formula; space group; system; functional; remark; result; lab value
NdLa3Te4Cl4; No. 42; -; B3PW91; -; theoretical energy gap 1.44 eV; -
Zr3O; No. 182; biaxially strained by +1% in the (0001) plane; GGA-PBEsol; -; volume 17.6 Å³ per atom; unstrained Zr3O (R-3c): volume 17.83 Å³/atom (diffraction)
ZnSe; No. 194; -; LDA; doubtful: it includes the strain energy of another functional's geometry; ΔH_f -0.38 eV/atom; ZnSe (F-43m): formation enthalpy -39.9 kcal/mol, or -0.865 eV/atom
CuNi6Ge; No. 187; -; GGA-PBEsol; -; ΔH_f -0.14 eV/atom; -
SnZrLaKO6; No. 82; biaxially strained by -2% in the (110) plane; r²SCAN; -; "unit-cell parameter c 8.135 angstrom; density 6.065 g/cm3; average nearest-neighbor distance 2.148 angstrom; distance from potassium to the closest atom in its first coordination shell 2.696 angstrom; longest K–X distance (X = first-shell neighbor) 3.514 angstrom; strain perpendicular to the (110) plane 1.495 %"; -
ReLi3O4; No. 44; -; GGA-PBEsol; -; theoretical energy gap 0.68 eV; -
ZrCrGe; I4/mmm; -; MACE-MPA-0 (machine-learned potential); "not the ground state; without LO-TO splitting"; highest optical phonon frequency at Γ 265 cm⁻¹; -
Mo5Nb2; No. 166; -; PET-OMat-S (machine-learned potential); -; "Hill shear modulus 89.83 GPa; isotropic Young's modulus in the Voigt–Reuss–Hill (VRH) scheme 238.3 GPa; Poisson's ratio ν_H in the Hill approximation 0.326; v_L (polycrystal) 6.025 km s⁻¹; v_t (polycrystal) 3.058 km s⁻¹; Debye temperature from elastic constants 401.4 K"; -
Cd3Be2Se4Te; R3m; -; MN12-SX; -; theoretical lowest direct band-gap energy E_dir 0.943 eV; -
CH8N4O4S; No. 2; at a pressure of 0.5 GPa; r2SCAN+D3(BJ); -; "unit cell dimension a 5.864 angstrom; unit cell dimension b 7.348 angstrom; unit-cell parameter c 7.573 angstrom; density 1.918 g/cm3; average nearest-neighbor distance 1.172 angstrom; distance from hydrogen to the closest atom in its first coordination shell 1.012 angstrom"; -
Al3In4P2As5; No. 160; -; r²SCAN; -; volume 25.2 Å³ per atom; -
alpha-MoNiO4; No. 12; biaxially strained by +1.6% in the (100) plane; HSE06; -; "longest Ni–X distance (X = first-shell neighbor) 2.106 angstrom; strain perpendicular to the (100) plane -1.683 %"; -
Zr4S2Se5Te; No. 156; biaxially strained by -1.5% in the (0001) plane; HSE06+D3(BJ); -; theoretical energy gap 0.00 eV; -
Ge6Se5Te; No. 12; biaxially strained by -2% in the (010) plane; GGA-PBEsol; -; volume 21.5 Å³ per atom; -
15R-ZnS; -; [0001] axis strained uniaxially by -0.75%; HSE06; -; volume 19.9 Å³ per atom; unstrained ZnS (15-layer polytype, R3m): volume 19.85 Å³/atom (diffraction)
Ni8As2P; No. 12; biaxially strained by +1.6% in the (001) plane; r2SCAN+rVV10; -; volume 11.4 Å³ per atom; -
CuAl2-type Sn2Fe; -; biaxially strained by -2.4% in the (001) plane; GGA-PBEsol; -; strain perpendicular to the (001) plane 1.397 %; -
scheelite-type VLuO4; No. 88; biaxially strained by -2.4% in the (110) plane; r²SCAN; -; average electron effective mass 2.47 mₑ; -
TaCoAgAl; F-43m; -; MACE-MPA-0 (machine-learned potential); -; volume 15.0 Å³ per atom; -
Ta3W; Immm; -; HSE06; -; "density of states N(E) averaged over approximately E_F ± 0.2 eV 0.737 states/eV per atom; mean magnitude of the group velocity on the Fermi surface 5.830 10⁵ m/s; Hill shear modulus 91.81 GPa; isotropic Young's modulus in the Voigt–Reuss–Hill (VRH) scheme 243.0 GPa; Poisson's ratio ν_H in the Hill approximation 0.324; v_L (polycrystal) 4.514 km s⁻¹"; -
Hg2CuTi-type GaFeTi2; -; -; RPA@PBEsol; doubtful: it includes the strain energy of another functional's geometry; ΔH_f -0.23 eV/atom; -
Zr2VCu3; P4/mmm; -; PBEsol+DMFT; -; "largest local d moment surviving at long times in the paramagnet 1.376 μ_B; maximum equal-time d-shell moment 2.376 μ_B; quasiparticle mass enhancement 1.536"; -
AuCuFe2O4; P-6m2; +1.2% biaxial strain in the (0001) plane; r²SCAN; -; "maximum site-projected spin moment 4.108 μ_B; total energy per atom referenced to zero strain 2.205 meV per atom; mean in-plane stress (negative in compression) 2.796 GPa"; -
orthorhombic SiS2; -; biaxially strained by -3% in the (010) plane; rev-vdW-DF2; -; "median optical transition energy 7.016 eV; total energy per atom referenced to zero strain 8.989 meV per atom; mean in-plane stress (negative in compression) -1.952 GPa"; -
NbW2MoS8; P3m1; -2.4% uniaxial strain along [1-100]; GFN1-xTB (tight binding); doubtful: it relaxed to a cell whose proportions differ from the given one's by over 8%; volume 16.7 Å³ per atom; -
ZnSb2; No. 164; with the lattice vectors of CdSb2; WC; -; "density of states N(E) averaged over approximately E_F ± 0.2 eV 0.440 states/eV per atom; mean magnitude of the group velocity on the Fermi surface 8.742 10⁵ m/s"; -
Fe5CoPd4; Cmmm; -; EAM (force field); -; bulk elastic modulus 168 GPa; -
TlBiSTe; R3m; on the lattice of KBiSTe; ωB97X; -; theoretical lowest direct band-gap energy E_dir 4.765 eV; -
Sr2TeSe2; No. 139; at a pressure of 3 GPa; rMS-RPBEl; -; direction-averaged hole mass m_h (harmonic mean) 0.550 mₑ; -
orthorhombic perovskite NbKO3; -; -; r²SCAN; doubtful: a reported test of magnetic order or of stability may not show what is said of it; average electron effective mass 0.53 mₑ; -
La2Hf2O7; C2/m; -; r²SCAN; -; volume 17.9 Å³ per atom; -
Ti3ZrB2; No. 1; ordered P1 structure with 41% unlike-atom pairs; HISS; doubtful: it includes the strain energy of another functional's geometry; energy relative to the Cm ordering 4.272 meV per atom; -